Calculated properties

PET-OMat-S (machine-learned potential) predicts that beryllium mercury oxide (Be3HgO4) (I-42m, tetragonal) has a cell volume per atom of 9.3 A^3/atom.
RPBE gives the La-Zn compound LaZn (Pm-3m, cubic) an electronic DOS in a window of about ±0.2 eV centered on the Fermi energy of 1.059 states/eV per atom and a mean Fermi speed of 3.919 10⁵ m/s.
PET-OMat-S+D3(BJ) (machine-learned potential) predicts that ordered Hg0.5Mg0.5Te (R3m, rhombohedral) has a C44 of 10.15 GPa, a ν (Hill average) of 0.363, a longitudinal wave speed c_L in a polycrystal of 2.999 km s⁻¹, a S-wave velocity of the polycrystalline material of 1.391 km s⁻¹ and a Θ_D (elastic) of 143.9 K.
GGA-PBE gives lithium silver germanide (Li2AgGe) (R-3m, rhombohedral) a cell volume per atom of 15.6 A^3/atom. As measured, it has a volume of 15.20 Å³/atom (150 K, diffraction).
PBE+U predicts that ordered Sr0.5Ca0.5FeO2 (I4/mmm, tetragonal) has an electronic DOS in a window of about ±0.2 eV centered on the Fermi energy of 0.051 states/eV per atom, a spin polarisation near the Fermi level of 53.96 % and a maximum local spin moment of 3.779 Bohr magnetons.
revTPSS gives calcium gallium aluminum arsenide (CaGaAl2As) (P3m1, trigonal) (remark: doubtful: it includes the strain energy of another functional's geometry) a ΔH_f of -0.39 eV per atom.
GGA-PBEsol gives PbGeSiN4 (Pm, monoclinic) (with the lattice vectors of SnGeSiN4) a conduction-band effective mass of 0.23 m_0.
GGA-PBEsol gives PrCrS3 (Pm-3m) a density ρ of 5.112 g/cm³, a mean distance to the closest neighbouring atom of 2.461 Å, a unit-cell parameter a of 4.545 Å and an average distance from the S site to its 2 nearest neighbors of 2.273 Å.